Calculated properties

We ran LDA on a two-dimensional (2D) nanosheet of MoS2 (+1.2% biaxial strain in its plane) and found that its mean electron effective mass is 0.41 electron masses.
We ran r2SCAN on SrPbTi2O6 (space group P4/mmm) (+1.5% biaxial strain in the (001) plane) and found that its lattice constant a is 3.984 Å, its lattice constant c is 7.778 Å, its density is 6.543 g/cm³, its mean distance to the nearest neighbour is 2.130 Å, its shortest distance from Sr to its first shell of neighbours is 2.760 Å and its longest distance from Sr to its first shell of neighbours is 2.817 Å.
When TlYTe2 (space group I4/mcm, tetragonal) is calculated with GW (G0W0@PBE), the computed smallest direct gap is 1.802 eV.
We ran HSE06 on cubic perovskite PbSnO3 (space group Pm-3m) (started as Pm-3m) and found that its computed smallest direct gap is 3.235 eV. As measured, PbSnO3 (Fd-3m) has a band gap of 2.8 eV (powder, UV-vis diffuse reflectance).
We ran vdW-DF-C09 on a sheet of Hf3SnS8 and found that its mean in-plane Young's modulus of the sheet is 69.25 N/m.
When MoReS4 (space group P-3m1) is calculated with LDA, the density of states within about 0.4 eV of the Fermi level is 0.458 states/eV per atom.
We ran r2SCAN on rock-salt SrSe (space group Fm-3m) and found that its shear modulus (Hill average) is 29.95 GPa, its Young's modulus (Hill average) is 73.49 GPa, its elastic constant C11 is 103.7 GPa, its elastic constant C12 is 15.44 GPa and its elastic constant C44 is 23.00 GPa.
We ran HSE06@PBE on Si8CGe7 (space group C2) (+1.5% biaxial strain in the (001) plane) and found that its computed smallest direct gap is 0.976 eV.
When CSn2N4 (space group Pm) is calculated with PET-MAD-S 1.6 (machine-learned potential), the volume is 12.7 Å³ per atom.
We ran GW (G0W0@PBE) on NaNbO3 (space group R3m, rhombohedral) (-0.75% biaxial strain in the (0001) plane) and found that its computed smallest direct gap is 4.858 eV. Measurements on unstrained NaNbO3 (Pbcm) find a smallest direct gap of 4.45 eV (295 K, spectroscopic ellipsometry).
When zinc-blende GaN (space group F-43m) is calculated with vdW-DF-cx, the volume is 11.7 Å³ per atom. Experimentally, GaN (P63mc) has a volume of 11.52 Å³/atom (diffraction).
When TiSiC2 (space group P3m1) is calculated with rSCAN (remark: doubtful: it includes the strain energy of another functional's geometry), the formation energy is -0.26 eV per atom.
We ran GW (G0W0@PBE) on Cu2CN2 (space group I4/mmm) (-2.25% biaxial strain in the (100) plane) and found that its computed band gap is 0.99 eV.
When cubic LaAlO3 (space group Pm-3m) (+3% biaxial strain in the (111) plane) is calculated with PET-MAD-S 1.6 (machine-learned potential), the energy relative to the unstrained cell is 25.80 meV/atom and the mean in-plane stress, positive in tension is 12.15 GPa.
When VFeCoZn (space group P-43m, cubic) is calculated with PBE, the largest spin moment on one atom is 0.000 μB.
We ran SCAN on D022 VPt3 (space group I4/mmm, tetragonal) and found that its density of states within about 0.2 eV of the Fermi level is 0.774 states/eV per atom, its mean Fermi velocity is 3.927 10⁵ m/s, its spin polarisation near the Fermi level is 33.80 % and its largest spin moment on one atom is 1.183 μB. In the lab, VPt3 (phase not stated) shows an ordered moment of 1 μB (for V, 1.7 K, atomically ordered).
We ran PBEsol on NaTlSb2Se4 (space group C2/m, monoclinic) and found that its lowest optical phonon at the zone centre (negative if imaginary) is 47.29 cm⁻¹.
When Hf2TaNbC4 (space group Cmmm) is calculated with PET-MAD-S 1.6 (machine-learned potential), the energy relative to the P2/m order is 14.94 meV/atom.
We ran PBEsol on Pb2TiSnO6 (space group Pmm2, orthorhombic) (at 6 GPa) and found that its hole mass (harmonic mean over directions) is 0.520 m_e.
We ran PBE on CuAu-I Ga0.5Al0.5As and found that its density is 4.303 g/cm³ and its mean distance to the nearest neighbour is 2.487 Å.
We ran SevenNet-0 (machine-learned potential) on Cs5RbF6 (space group P-3m1, trigonal) and found that its bulk modulus is 18 GPa.
When PrFe6In3Al (space group R-3c, rhombohedral) is calculated with PBE, the formation energy is 0.28 eV per atom.
When In2NSb (space group P-4m2, tetragonal) is calculated with PBE (remark: doubtful), the density of states within about 0.2 eV of the Fermi level is 0.396 states/eV per atom and the mean Fermi velocity is 5.446 10⁵ m/s.
When Al3Ga3N4As2 (space group Amm2) (at 10 GPa) is calculated with PBE, the density of states within about 0.4 eV of the Fermi level is 0.205 states/eV per atom.